Computed values

| Compound | Symmetry | System | Theory | Atomic volume [Å^3/atom] | experiment |
|---|---|---|---|---|---|
| InScO$_3$ | R32 | - | DFT (LDA) | 11.9 | - |
| Sn4S3Se5 | Cm | +2% biaxial strain in the (100) plane | PBE+D3(BJ) | 24.9 | - |
| Ti$_3$Si$_3$N$_8$ | Pm | - | PET-MAD-S 1.6 (machine-learned potential) | 11.9 | - |
| Cu3GaN | Pm-3m | - | DFT (LDA) | 11.6 | - |
| TaPtS4 | P2/m | - | DFT (LDA) | 18.3 | - |
| MoAg | Cmmm | (001) plane strained biaxially by +1.6% | TPSS | 16.3 | - |
| germanium oxide | P6$_3$/mmc | - | PET-OMat-S (machine-learned potential) | 21.2 | GeO2 (P42/mnm): volume = 9.21 Å³/atom (diffraction) |
| La$_2$Pd$_2$Cd | P4/mbm | - | PET-MAD-S 1.6 (machine-learned potential) | 24.7 | - |
| β-brass (CuZn) | - | under an applied pressure of 5 GPa | PET-OMAD-S (machine-learned potential) | 11.9 | CuZn (Pm-3m) at ambient pressure: volume = 12.77 Å³/atom (diffraction) |
| YAlO3 | Pnma | - | PET-OMat-S (machine-learned potential) | 10.4 | YAlO3 (P63/mmc): volume = 12.34 Å³/atom (diffraction) |
| TiMnO$_4$ | Cmmm | - | DFT-PBEsol | 9.8 | - |
| KSbO$_2$ | C2/c | - | DFT-PBEsol | 18.6 | - |
| ordered Al$_2$Hf$_{0.5}$Ti$_{0.5}$O$_5$ | Amm2 | (001) plane strained biaxially by -2.4% | DFT-r2SCAN | 10.2 | - |
| GeSi$_2$N$_4$ | R3m | uniaxial [0001] strain of +3% | PET-OMat-S (machine-learned potential) | 9.2 | - |
| HfFe6Ge6-type LuMn$_6$Sn$_6$ | - | in the ferromagnetic phase | DFT-PBE | 17.6 | - |
| LaPd$_3$B | Pm$\bar{3}$m | - | DFT-r2SCAN | 16.9 | volume = 15.13 Å³/atom (diffraction) |
| ordered W$_{0.75}$Mo$_{0.25}$Te$_2$ | Pm | under an applied pressure of 0.5 GPa | PBE+D3(BJ) | 24.3 | - |
| HfSnO$_4$ | P$\bar{4}$m2 | - | SevenNet-l3i5 (machine-learned potential) | 11.7 | - |
| YGaAl$_2$N$_4$ | P$\bar{4}$2m | - | DFT (LDA) | 12.1 | - |
| ordered Cd$_{0.2}$Hg$_{0.8}$S | I$\bar{4}$m2 | - | DFT-PBE | 26.8 | - |
| Pb$_2$TiMnO$_6$ | P4/mmm | - | DFT (LDA) | 11.3 | - |
| ordered PtGe$_{0.5}$Si$_{0.5}$ | P4mm | - | MS2 | 14.9 | - |
| LiInW2O8 | C2/c | - | PET-OMat-S (machine-learned potential) | 12.1 | volume = 11.47 Å³/atom (293 K, diffraction) |
| InBSF$_4$ | F$\bar{4}$3m | - | DFT-PBE | 13.4 | - |